First-principles data

G₀W₀@PBE gives PtSe2 (space group P-3m1) (at the r²SCAN equilibrium geometry) a computed least direct gap of 1.09 eV.
GW (G₀W₀@r²SCAN) gives AlCo2Nb2Sb (space group I-42d) a computed least direct gap of 0.89 eV, a computed band gap with spin-orbit coupling of 0.88 eV and a computed least direct gap with spin-orbit coupling of 0.88 eV.
GW (G₀W₀@r²SCAN) predicts that ThNCl (space group P4/nmm) has a computed least direct gap of 4.30 eV, a computed band gap with spin-orbit coupling of 3.88 eV and a computed least direct gap with spin-orbit coupling of 4.24 eV. Measurements on it find a band gap of 3.79 eV (UV-vis diffuse reflectance).
GW (G₀W₀@r²SCAN) predicts that Cu2SiO3 (space group Imm2) has a computed least direct gap of 2.54 eV, a computed band gap with spin-orbit coupling of 2.35 eV and a computed least direct gap with spin-orbit coupling of 2.52 eV.
r²SCAN+rVV10 gives C30H15IN9 (space group P1) a computed least direct gap of 0.29 eV and a computed band gap with spin-orbit coupling of 0.27 eV.
GW (G₀W₀@r²SCAN) gives Yb2LiCl5 (space group C2/c) a computed least direct gap of 3.90 eV, a computed band gap with spin-orbit coupling of 3.34 eV and a computed least direct gap with spin-orbit coupling of 3.34 eV.
DFT-HSE06 gives Pu2ZnCa3N6 (space group C2/m) a computed least direct gap of 2.59 eV.
GW (G₀W₀@HSE06) predicts that ZnCuYP2 (space group P3m1) has a computed least direct gap of 1.56 eV, a computed band gap with spin-orbit coupling of 0.68 eV and a computed least direct gap with spin-orbit coupling of 1.55 eV.
DFT-HSE06 predicts that C26H22Cl2IrN6 (space group P-1) has a computed least direct gap of 1.03 eV and a computed band gap with spin-orbit coupling of 1.00 eV.
GW (G₀W₀@HSE06) gives HfCuYS4 (space group Imma) a computed least direct gap of 1.42 eV, a computed band gap with spin-orbit coupling of 1.42 eV and a computed least direct gap with spin-orbit coupling of 1.42 eV.
G₀W₀@r²SCAN predicts that tetragonal TiBaO3 (space group P4mm) (at the r²SCAN equilibrium geometry) has a computed least direct gap of 3.84 eV. Measurements on it find a smallest direct gap of 3.05 eV (tetragonal, single crystal, 298 K, from k^2 extrapolation, optical absorption edge).
DFT-HSE06 gives monoclinic double perovskite FeCoLa2O6 a computed least direct gap of 3.44 eV.
G₀W₀@HSE06 predicts that La2MgTiO6 (space group P21/c) (on the r2SCAN structure) has a computed least direct gap of 5.65 eV.
DFT-r2SCAN gives Ba5Si2Bi (space group I4/mcm) a computed least direct gap of 0.06 eV and a computed band gap with spin-orbit coupling of 0.00 eV.
DFT-HSE06 gives zircon-type CrPrO4 (remark: 4f levels left out) a computed least direct gap of 2.22 eV.
DFT-HSE06 predicts that LaBi6O20P4 (space group P-1) has a computed least direct gap of 1.21 eV and a computed band gap with spin-orbit coupling of 0.97 eV.